Calculated properties

As2B5P2Sb (space group Imm2) by SevenNet-l3i5+D3(BJ) (machine-learned potential) -> bulk modulus 140 GPa
Br3IMg2 (space group P3m1), [11-20] axis strained uniaxially by +1.5% by PBE+D3(BJ) -> lowest ω_opt(Γ) (< 0 if imaginary) 23.19 1/cm, ⟨ε_∞⟩ 3.686
NiTi3 (space group R-3m) by DFT-PBEsol -> in-plane ρ_0 × λ (⊥ c) 6.643 10⁻¹⁶ Ω m², ρ_0λ along c 17.12 10⁻¹⁶ Ω m²
zinc-blende GeSi (space group F-43m) by DFT (r2SCAN) -> V/N 21.5 Å3/atom
Cu2Ni6PdSn3 (space group P-3m1), (0001) biaxial strain, ε = -1.5% by PET-OMat-S (machine-learned potential) -> elastic strain energy 5.901 meV per atom, avg. in-plane stress (+ = tension) -4.711 GPa
GePb2Si5 (space group Cm), lattice fixed to that of Sn2GeSi5 by DFT-PBE (remark: doubtful) -> N(E) within ~0.2 eV of E_F 0.085 states/eV per atom
orthorhombic NiSi (space group Pnma), [001] axis strained uniaxially by +1.2% by DFT-PBE -> longest Ni bond length in the first coordination shell 2.719 Å, average transverse strain -0.403 %
Al4CuRu (space group P4/mmm), (001) biaxial strain, ε = -1% by DFT (r2SCAN) -> V/N 16.2 Å3/atom
Br2Pb (space group Cmce), under biaxial strain of +1% in the (001) plane, other dimensions fixed by DFT (LDA) (remark: without LO-TO splitting) -> top zone-centre optical mode 150 1/cm
CGe5Si2 (space group P3m1) by DFT-PBEsol -> unit-cell parameter a 3.759 Å, unit-cell edge length c 12.49 Å, mass per unit volume 4.687 g cm⁻³, mean nearest-neighbour (NN) spacing 2.255 Å
rhombohedral perovskite KNbO3, [11-20] axis strained uniaxially by -2% by DFT-PBEsol -> CBM effective mass 0.47 m₀
NbP (space group I41md), +0.75% biaxial strain in the (100) plane by DFT-PBEsol -> unit-cell edge length c 11.37 Å, mass per unit volume 6.561 g cm⁻³, mean nearest-neighbour (NN) spacing 2.526 Å, minimum first-shell distance around Nb 2.522 Å, longest Nb bond length in the first coordination shell 2.530 Å, perpendicular strain ε_⊥ along the (100) normal -0.619 % [observed: unstrained NbP (I41md): density 6.504 g/cm³ (X-ray); unstrained NbP (β, NbAs type, I41md): a = 3.334, c = 11.378 Å]
Ba2ZnBi2 (space group Ibam) by DFT-PBEsol -> V/N 36.4 Å3/atom [observed: volume 36.96 Å³/atom (200 K, diffraction)]
BrI7Pb2Sn2, sheet, +2% in-plane biaxial strain by DFT-PBEsol -> elastic strain energy 2.747 meV per atom, avg. in-plane σ_2D (tension > 0) 0.358 N/m
N8TeWZn6 (space group Pm) by DFT-PBE -> calculated smallest valence-to-conduction band gap at the same k-point 1.379 eV
Al2N7Sc5 (space group R-3m), (0001) biaxial strain, ε = +0.5% by DFT-PBE -> elastic strain energy 0.746 meV per atom, avg. in-plane stress (+ = tension) 2.467 GPa